Computed values

CaZn$_{2}$N$_{2}$ (P$\bar{3}$m1) by HSE06 → computed band gap E$_{g}$ 1.95 eV; vs experimental value: band gap 1.9 eV (crystalline CaZn2N2, powder, 300 K, optical absorption)
RhGe (Pnma) by r²SCAN → volume per atom 15.1 Å3/atom; vs experimental value: volume 15.01 Å³/atom (diffraction)
La$_{3}$Ga$_{3}$Al$_{2}$SnO$_{14}$ (P321) by derived from the RPA on formation and cohesion (on r²SCAN's orbitals) → RPA formation energy per O atom -4.83 eV
BaCaSi (Pnma) by r²SCAN+rVV10 → volume per atom 32.6 Å3/atom
Ag$_{4}$(SO$_{4}$)Te (P2$_{1}$3) by r²SCAN → volume per atom 16.7 Å3/atom
stillwellite-type barium borophosphate by r²SCAN0 → volume per atom 12.7 Å3/atom; vs experimental value: volume 12.75 Å³/atom (diffraction)
α-dirhodium trioxide by r²SCAN → volume per atom 10.6 Å3/atom
alpha-FeSO4 (Cmcm) by r²SCAN+U → shear elastic modulus 41 GPa, Young's modulus of elasticity 104 GPa
Sr2BeN2 (I4/mmm) by r²SCAN → shear elastic modulus 31 GPa, Young's modulus of elasticity 81 GPa
Ba4FeNbO8 (P21/c) by HSE06 (remark: the magnetic order is undecided) → maximum on-site magnetic moment 3.72 μB, saturation magnetization 0.00 T, energy change from FM to the most stable non-FM ordering 0.0 meV per magnetic atom
Na$_{2}$Pb$_{2}$Ge$_{2}$O$_{7}$ (P$\bar{3}$) by AFQMC on cohesion (with the RPA's size correction) → AFQMC cohesive energy 4.54 eV/atom, relative correlation contribution to the cohesive energy 44 %
SrCo$_{2}$H$_{6}$ (Pmma) by r²SCAN → crystallographic density D$_{x}$ 4.35 g/cc, energy above the lowest-energy combination of other phases 65 meV per atom, energy of cohesion 3.06 eV/atom, DOS at E$_{F}$ 0.15 per eV per atom